First-principles data

MACE-MPA-0 (machine-learned potential) run on tetragonal scheelite BiVO4, -2% biaxial strain in the (001) plane finished: average volume per atom = 12.9 Å^3/atom; vs experiment: unstrained BiVO4 (Pbcn): volume 13.51 Å³/atom (diffraction)
MS-PBEl run on LaMgNi2Ga2 (P-3m1), at 9 GPa finished: average volume per atom = 16.5 Å^3/atom
PBEsol run on triclinic Mg2Ag2Ga2Se3S3 (P1, No. 1) finished: average volume per atom = 23.2 Å^3/atom
HSE03 run on tetragonal KVF2Cl2 (P4/mmm, No. 123) finished: average volume per atom = 20.6 Å^3/atom
PET-OMat-S (machine-learned potential) run on tetragonal CrFe2Pd2 (I4/mmm, No. 139), at 3 GPa finished: average volume per atom = 12.8 Å^3/atom
PBEsol run on orthorhombic SmNi2P2 (Fmmm, No. 69), +1% biaxial strain in the (001) plane finished: average volume per atom = 14.2 Å^3/atom
optB88-vdW run on Cs2SeI4 (I4/mmm), -2.4% biaxial strain in the (001) plane finished: average volume per atom = 49.9 Å^3/atom
optB88-vdW run on rhombohedral Al5P2As2Bi (R3m, No. 160), -1% biaxial strain in the (0001) plane finished: average volume per atom = 23.6 Å^3/atom
PBEsol run on tetragonal IrPtSn4 (P4/mmm, No. 123), -1.6% biaxial strain in the (001) plane finished: average volume per atom = 21.4 Å^3/atom
r2SCAN run on tetragonal Li3Hg2In3Te8 (P-4, No. 81) finished: average volume per atom = 33.8 Å^3/atom
r2SCAN run on Ga3P2As (P3m1), +1.5% biaxial strain in the (0001) plane finished: average volume per atom = 21.5 Å^3/atom
MS2 run on tetragonal Nb2SiSb3 (P-4m2, No. 115) finished: average volume per atom = 19.9 Å^3/atom
r2SCAN+SOC run on hexagonal HfPt6Si4 (P-6m2, No. 187) finished: average volume per atom = 15.2 Å^3/atom
PBEsol run on rhombohedral Mo2Cr3Fe (R-3m, No. 166), at 12 GPa finished: average volume per atom = 11.9 Å^3/atom
optB88-vdW run on MgZn2O3 (P-3m1) finished: average volume per atom = 9.9 Å^3/atom
PET-OMat-S (machine-learned potential) run on Ga5As4Bi (Imm2) finished: average volume per atom = 25.6 Å^3/atom
r2SCAN run on trigonal GaAl2As3 (P3m1, No. 156), -2% biaxial strain in the (10-10) plane finished: average volume per atom = 22.2 Å^3/atom
HISS run on tetragonal CuHg2InSe4 (I-4, No. 82), +1% biaxial strain in the (001) plane finished: average volume per atom = 26.7 Å^3/atom
r2SCAN run on tetragonal TaAu4 (I4/m, No. 87) finished: average volume per atom = 17.3 Å^3/atom
r2SCAN run on trigonal Bi2O2S (P-3m1, No. 164), -1% biaxial strain in the (0001) plane finished: average volume per atom = 18.3 Å^3/atom
PET-OMAD-S (machine-learned potential) run on trigonal MgBePH (P3m1, No. 156) finished: average volume per atom = 11.8 Å^3/atom
r2SCAN+D3(BJ)-ATM run on La2Si2O7 (C2/m) finished: average volume per atom = 14.6 Å^3/atom; vs experiment: La2Si2O7 (P-1): volume 13.17 Å³/atom (diffraction)
r2SCAN run on orthorhombic NbPdGeSi (Pmn21, No. 31) finished: average volume per atom = 16.5 Å^3/atom
vdW-DF3-opt1 run on triclinic Al2Te2BrI (P1, No. 1) finished: average volume per atom = 34.7 Å^3/atom